Computed values

AuCd-type MoPt, +3% biaxial strain in the (001) plane | r2SCAN | unit cell dimension a 4.610 Å | b 2.811 Å | c 4.854 Å | crystal density 15.37 g/cm3 | average distance from each atom to its closest neighbor 2.802 Å | minimum distance from Pt to its nearest neighbors 2.802 Å [measured: MoPt (Pmma): a = 4.475, b = 2.729, c = 4.914 Å (on the paper's own axes); unstrained MoPt (phase not stated): density = 15.7 g/cm³ (approximate)]
intermetallic La2HfSn2 [Immm, orthorhombic] | OFR2 (remark: doubtful: it includes the strain energy of another functional's geometry) | heat of formation -0.60 eV/atom
intermetallic Ti3Cu4 [I4/mmm, tetragonal], -1.2% biaxial strain in the (001) plane | PBEsol (remark: doubtful) | mean in-plane normal stress in the tension-positive convention -2.541 GPa
hexagonal ditungsten trinitride, +1.2% uniaxial strain along [0001] | r²SCAN+D3(BJ) | mean transverse strain ε_trans -0.027 %
Ba2HfOS3 [Immm, orthorhombic] | HSE06 | unit cell dimension a 4.114 Å | b 5.025 Å | c 16.23 Å | crystal density 5.595 g/cm3 | average distance from each atom to its closest neighbor 2.584 Å | minimum distance from O to its nearest neighbors 2.057 Å
Rb3CsAg2Bi2 [Pm] | rMS-RPBEl | heat of formation -0.30 eV/atom
intermetallic Rh5Ni3 [I-4m2, tetragonal], on the lattice of Co5Ni3 | HSEsol | theoretical electronic band gap 0.00 eV
Cu2BiSbS2Cl4 [Amm2, orthorhombic] | vdW-DF3-opt1 (remark: doubtful) | m_h* (harmonic average over directions) 1.234 mₑ
ZnS [P63/mmc] | r2SCAN | atomic volume 23.5 Å³ per atom [measured: ZnS (10-layer polytype, P63mc): volume = 19.76 Å³/atom (diffraction)]
strontium copper fluoride (SrCu2F6) [C2/m, monoclinic] | r2SCAN | heat of formation -2.52 eV/atom
MgHg2ZnTe4 [Pmm2] | r2SCAN | electron effective mass 0.07 mₑ
ordered Sc0.6In0.4N [Immm, orthorhombic] | LDA (remark: doubtful: it includes the strain energy of another functional's geometry) | heat of formation -1.55 eV/atom
CuSO4 (copper sulfate) [I-4, tetragonal], on the lattice of AgSO4 | HSE06 (remark: doubtful: the cells may be in different spin or electronic states, so their differences needn't come from the stated change) | theoretical electronic band gap 3.67 eV
K4CdCl6 (potassium hexachlorocadmate) [R-3c, rhombohedral], +3% biaxial strain in the (0001) plane | HSE06 | (0001) out-of-plane strain -1.627 %
CsMnBr3 (cesium manganese bromide) [Pm-3m, cubic] | PET-OMat-S (machine-learned potential) | heat of formation -1.35 eV/atom
intermetallic Ba2CaAu [Pmmn, orthorhombic], -0.8% biaxial strain in the (100) plane | LDA | DOS near E_F (about ±0.2 eV) 1.157 states/eV per atom